Simulation summary

ordered Sn0.25Si0.25Ge0.5 (space group No. 25), -3% equibiaxial strain in (010), other strain components zero | DFT (r2SCAN) | calculated VBM–CBM gap 0.00 eV
strontium manganese arsenide (SrMn2As2) (space group No. 164), -1% biaxial strain parallel to (0001) | DFT (r2SCAN) (remark: not the ground state) | average DOS within approximately ±0.2 eV of the Fermi level 0.792 states/eV per atom | spin polarization near the Fermi level -35.78 % | maximum local spin moment 3.160 μ_B [expt.: unstrained SrMn2As2 (trigonal CaAl2Si2-type, P-3m1): ordered moment = 3.6 μB (for Mn, neutron diffraction)]
Ca2HfZrS6 (space group R3) | GW (G0W0 from PBE) | calculated minimum vertical band gap 2.662 eV
Ba3B2As4 (space group No. 19) | DFT (PBEsol) | harmonic mean of the directional hole effective masses 1.373 m₀
Au-Cu compound Au7Cu3 (space group No. 5), +3% biaxial strain parallel to (100) | SevenNet-l3i5 (machine-learned potential) | average volume per atom 16.8 Å^3/atom
akimotoite (magnesium metasilicate) | PET-MAD-S 1.6+D3(BJ) (machine-learned potential) | average volume per atom 8.7 Å^3/atom [expt.: volume = 8.75 Å³/atom (diffraction)]
cobalt silver silicide (CoAgSi2) (space group No. 26), -2% biaxial strain parallel to (100) | DFT (r2SCAN) | average DOS within approximately ±0.2 eV of the Fermi level 0.333 states/eV per atom
Lu-Au-Al compound LuAu3Al7 (space group No. 167), uniaxially strained by +1% along [11-20] | DFT (PBE) | average DOS within approximately ±0.4 eV of the Fermi level 0.199 states/eV per atom | elastic strain energy 0.695 meV/atom | applied uniaxial stress (σ > 0 for tension) 1.227 GPa